Computed values

1. intermetallic CoCu5Al [I4mm, no. 107]: HSE06 (remark: doubtful: it includes the strain energy of another functional's geometry) enthalpy of formation -0.03 eV/atom
2. intermetallic Ag4Cu3Al [R3m, no. 160]: SG4 (remark: doubtful: it includes the strain energy of another functional's geometry) enthalpy of formation 0.05 eV/atom
3. intermetallic Co2Pt2Ni5 [C2/m, no. 12]: BLYP (remark: doubtful: it includes the strain energy of another functional's geometry) enthalpy of formation 0.00 eV/atom
4. ZrSnS3Se [Cm, no. 8]: LDA (remark: doubtful: it includes the strain energy of another functional's geometry) enthalpy of formation -0.97 eV/atom
5. tantalum nickel germanide (Ta6NiGe2) [P-62m, no. 189]: r2SCAN enthalpy of formation -0.32 eV/atom
6. strontium calcium germanide (SrCaGe) [P4/nmm, no. 129]: r2SCAN enthalpy of formation -0.68 eV/atom
7. LiSnBr3 [P21/m]: PET-OMat-S (machine-learned potential) enthalpy of formation -1.22 eV/atom
8. half-Heusler TiRhSb [F-43m]: PET-MAD-S 1.6 (machine-learned potential) enthalpy of formation -0.95 eV/atom
9. MoPt2Se5Te [Cm, no. 8]: LDA (remark: doubtful: it includes the strain energy of another functional's geometry) enthalpy of formation -0.29 eV/atom
10. intermetallic PdPb2 [I4/mcm, no. 140]: SG4 (remark: doubtful: it includes the strain energy of another functional's geometry) enthalpy of formation -0.21 eV/atom
11. AgBrCl [P21/m, no. 11], free-standing 2D crystal, 1 layer: r2SCAN+D4 enthalpy of formation -0.44 eV/atom
12. KRb3Ge2I8 [Amm2]: r2SCAN enthalpy of formation -1.23 eV/atom
13. intermetallic Nb4WMo5 [P4/mmm, no. 123]: r2SCAN enthalpy of formation -0.12 eV/atom
14. Ba3RuSb2O6 [P-3m1, no. 164]: SCAN (remark: doubtful: it includes the strain energy of another functional's geometry) enthalpy of formation -1.92 eV/atom
15. Pb6STeSe4 [Cm, no. 8]: PBEsol enthalpy of formation -0.50 eV/atom
16. tin lead oxide (SnPb5O8) [P2/m, no. 10]: SevenNet-0 (machine-learned potential) enthalpy of formation -1.21 eV/atom
17. intermetallic PtAg8 [I4/mmm, no. 139]: r2SCAN+D3(BJ)+SOC (remark: doubtful: it includes the strain energy of another functional's geometry) enthalpy of formation -0.01 eV/atom
18. intermetallic SrPtZn [P-62m, no. 189]: r2SCAN enthalpy of formation -0.71 eV/atom
19. lanthanum aluminum oxide (La4Al3O10) [I4/mmm, no. 139]: OFR2 (remark: doubtful: it includes the strain energy of another functional's geometry) enthalpy of formation -3.37 eV/atom
20. intermetallic Pd8Al [I4/mmm, no. 139]: SG4 (remark: doubtful: it includes the strain energy of another functional's geometry) enthalpy of formation -0.30 eV/atom
21. cesium potassium oxide (CsKO) [C2/m, no. 12]: MACE-MPA-0 (machine-learned potential) enthalpy of formation -1.06 eV/atom
22. intermetallic Hf2NbAl [Cmcm, no. 63]: PET-OMAD-S (machine-learned potential) enthalpy of formation -0.22 eV/atom
23. InSiO3 [P-31m]: HSE06 enthalpy of formation -2.04 eV/atom
24. Sn2S3 [P21/m]: PET-OMat-S (machine-learned potential) (remark: doubtful: it includes the strain energy of another functional's geometry) enthalpy of formation -0.35 eV/atom; vs measured: Sn2S3 (Pnma): formation enthalpy -254 kJ/mol (at 298 K, by Knudsen effusion)